formula	symmetry	case	theory	volume [Å³ per atom]	lab value
monoclinic Al$_{2}$Si$_{2}$O$_{7}$	C2/c	-	r²SCAN+rVV10	10.4	-
Mn$_{3}$RhN antiperovskite	-	-	r2SCAN	12.1	volume 12.21 Å³/atom (diffraction)
orthorhombic titanium tin oxide Ti$_{2}$SnO$_{6}$	Pbcn	-	r²SCAN+U+rVV10	10.7	-
hexagonal LiSiB	P6$_{3}$mc	-	r2SCAN	10.3	-
Ca5Ge3	I4/mcm	-	r2SCAN	27.3	volume 27.69 Å³/atom (diffraction)
Ba2NbO3N	Pnma	-	r2SCAN	18.7	-
FeAlGe	Fddd	-	r2SCAN	14.2	-
cubic NaLi$_{8}$NSe$_{3}$	Pm$\bar{3}$m	-	r2SCAN	15.0	-
pyrite-type MgTe$_{2}$	-	-	r2SCAN	29.6	volume 28.89 Å³/atom (diffraction)
tetragonal La$_{2}$Co$_{2}$O$_{3}$S$_{2}$	I4/mmm	-	r2SCAN	15.9	-
monoclinic Mg-Co-Ga compound MgCoGa$_{2}$	P2$_{1}$/c	-	r2SCAN	14.9	-
orthorhombic calcium rhodium oxide Ca$_{2}$RhO$_{4}$	Cmce	-	r2SCAN	12.4	-
θ-Al2O3	C2/m	-	r2SCAN	9.4	volume 9.37 Å³/atom (diffraction)
orthorhombic Tb-Fe-Al compound TbFeAl$_{4}$	Cmcm	spin polarisation off	r2SCAN	17.1	-
tetragonal strontium platinum hydride Sr$_{2}$PtH$_{6}$	I4/mmm	-	r2SCAN	13.8	-
orthorhombic titanium beryllium nitride Ti$_{4}$BeN$_{2}$	Cmcm	-	r2SCAN	11.6	-
hexagonal magnesium hafnium carbide MgHf$_{2}$C	P6$_{3}$/mmc	-	r2SCAN	18.2	-
trigonal GaSiO$_{3}$	P$\bar{3}$1m	-	r2SCAN	11.5	-
tetragonal zinc tin selenide Zn$_{2}$SnSe$_{4}$	I$\bar{4}$	-	r2SCAN	25.6	-
hexagonal cerium copper silicide CeCuSi	P6$_{3}$/mmc	-	r2SCAN	20.5	volume 20.44 Å³/atom (diffraction)
Zn2Sn2Sb3P	C2	-	r²SCAN+rVV10	28.6	-
PbLa2Br2	R-3m	-	r²SCAN+rVV10	36.0	-
rhombohedral magnesium aluminum oxide MgAl$_{10}$O$_{16}$	R3m	-	r²SCAN+rVV10	9.2	-
tetragonal calcium copper phosphide Ca$_{2}$Cu$_{6}$P$_{5}$	I4/mmm	-	r2SCAN	15.0	-